Simulation summary

| Compound | Symmetry | System | Theory | Remark | Result | measured |
|---|---|---|---|---|---|---|
| ordered CdTe0.2S0.8 | I-4 | carriers: holes | HSE06 with spin-orbit coupling where it matters, averaged at 300 K, over all directions | - | HSE06 mean hole effective mass m_h* 1.02 mₑ | - |
| LaPd5P2 | Immm | - | r²SCAN | - | average volume per atom 16.9 Å³/atom | - |
| V2CrRe intermetallic | Fm-3m | (311)-oriented surface | r²SCAN | - | γ_surf 3.33 J m-2 | - |
| Ba2MgGe2O7 | P-421m | - | r2SCAN+rVV10 | - | average volume per atom 16.1 Å³/atom | - |
| MnGaSn | P4/nmm | - | r²SCAN | - | max. atomic moment 3.63 Bohr magnetons; saturation magnetic polarisation J_s 0.00 T; absolute DOS spin polarization at E_F 0.00 %; energy of the lowest non-ferromagnetic order relative to the ferromagnetic state -8 meV per magnetic atom | - |
| MnP-type iridium monosilicide | Pnma | (111)-oriented surface | r²SCAN | - | γ_surf 2.07 J m-2 | - |
| ZrTa3N6 (zirconium tantalum nitride) | Ia-3 | (111)-oriented surface, slab: large | RPBE | - | E_ad of H using RPBE -0.307 eV | - |
| Ca6ThO8 (calcium thorium oxide) | Fm-3m | - | HSE06 | - | average volume per atom 15.5 Å³/atom | - |
| RbTlS4 | P1 | - | r2SCAN+rVV10 | - | density 4.06 g/cm³; decomposition energy (negative if stable) 33 meV atom⁻¹; cohesive energy of the solid 3.07 eV atom⁻¹ | - |
| Ce3In4Ge (cerium indium germanide) | I4/mcm | - | r2SCAN+rVV10 | - | formation energy -0.64 eV atom⁻¹ | - |
| TiNi2B4 (titanium nickel boride) | Immm | - | r²SCAN | - | average volume per atom 8.2 Å³/atom | - |
| CuZn3Ni36O40 | P-1 | - | r2SCANh | - | formation energy -1.47 eV atom⁻¹ | - |
| SrMg4Sn2 intermetallic | P42/mnm | - | r²SCAN | - | average formation energy E_f for a vacancy set 1.13 eV | - |
| Ni4B3 (nickel boride) | C2/c | - | r²SCAN | - | density 7.60 g/cm³; decomposition energy (negative if stable) -16 meV atom⁻¹; cohesive energy of the solid 5.59 eV atom⁻¹; density of states at the Fermi level 0.39 per eV per atom | density 7.43 g/cm³ (monoclinic, theoretical density from lattice) |
| Hf2TiN (hafnium titanium nitride) | R-3m | - | r²SCAN | - | max. atomic moment 0.91 Bohr magnetons; saturation magnetic polarisation J_s 0.00 T; absolute DOS spin polarization at E_F 0.00 %; energy of the lowest non-ferromagnetic order relative to the ferromagnetic state -45 meV per magnetic atom | - |
| Zr4Co7Ge6 (zirconium cobalt germanide) | Im-3m | (111)-oriented surface | r²SCAN | - | r²SCAN adsorption energy E_ads of molecularly adsorbed H2 -0.56 eV | - |
| Th3BSe2 | C2/m | - | r2SCAN+rVV10 | - | net magnetic moment μ 0.00 μ_B/atom | - |
| zircon-type LuVO4 | I41/amd | (110) surface, sites: 1 | RPA, on RPBE's structures | - | OH adsorption energy E_ads calculated within the random-phase approximation (RPA) 1.80 eV | - |
| Ba2CdS3 (barium cadmium sulfide) | Pnma | - | r2SCAN+rVV10 | - | average volume per atom 27.9 Å³/atom | volume 27.77 Å³/atom (diffraction) |
| ordered FeGa0.2Al0.8 | Pmmm | - | r²SCAN | - | average volume per atom 12.6 Å³/atom | - |
| inverse spinel dizinc stannate | Imma | - | DD-r2SCANH with spin-orbit coupling | - | calculated electronic band gap 3.90 eV | - |
| ScInSn intermetallic | I41/amd | (116)-oriented surface | r²SCAN | on (116), with the saddle 0.47 eV below the gas | dissociative adsorption barrier of gas-phase CO2 (r2SCAN) 0.00 eV | - |
| cubic perovskite BaNbO3 | Pm-3m | (310)-oriented surface | r2SCAN+rVV10 | - | γ_surf 1.70 J m-2 | - |
| HfZr5N5 (hafnium zirconium nitride) | C2/m | F_i center | r²SCAN | - | binding energy for single-F insertion 3.06 eV; ΔV on adding one F atom 3.0 Å3; net cell magnetic moment change ΔM for one added F atom 0.00 Bohr magnetons | - |
| Ag4SnSe5 | P1 | - | r2SCANh | - | net magnetic moment μ 0.00 μ_B/atom | - |
| SrAl4 intermetallic | I4/mmm | face: (0 0 1) | r²SCAN | - | surface energy of the most stable (001) termination 0.56 J m-2; work function of the most stable (001) termination 2.24 eV | - |
| NpTaO4 (neptunium tantalum oxide) | C2/c | - | r²SCAN | - | average surface energy γ_avg of the Wulff particle 0.995 J m-2; fraction of the Wulff shape covered by the predominant {hkl} family 24 %; degree of flatness of the equilibrium particle shape 1.27; degree of elongation of the equilibrium particle shape 1.17; sphericity of the Wulff shape 0.92; energy of formation of a 5 nm nanocrystal -3.255 eV atom⁻¹ | - |
| Y4RhAl intermetallic | F-43m | V_Al^{0} center | r²SCAN | - | M_tot(with vacancy) − M_tot(pristine) 0.04 Bohr magnetons | - |
| Nd2MgTiO6 | P21/c | - | a search for surface states (r2SCAN) | may differ on a face or cut of like energy; 4f levels left out | calculated band gap narrowing due to unoccupied surface states 0.00 eV; calculated in-gap extent of occupied surface states above the bulk VBM 0.52 eV; calculated portion of the bandgap spanned by surface states 0.52 eV | - |
| Ba1 K4 O26 Si4 Ta6 | Amm2 | Ga_Ta center | r2SCAN, against HSE06's band edges | - | depth ΔE of the deepest defect level from the closer of E_c and E_v 1.54 eV | - |
| thallium tetracyanoborate | I41/a | (121)-oriented surface | r2SCAN+rVV10 | - | γ_surf 0.24 J m-2 | - |
| BeGa2S4 (beryllium gallium sulfide) | I-42m | - | DD-r2SCANH with spin-orbit coupling | - | E_g^dir − E_g (DD-r2SCANH) 0.00 eV | - |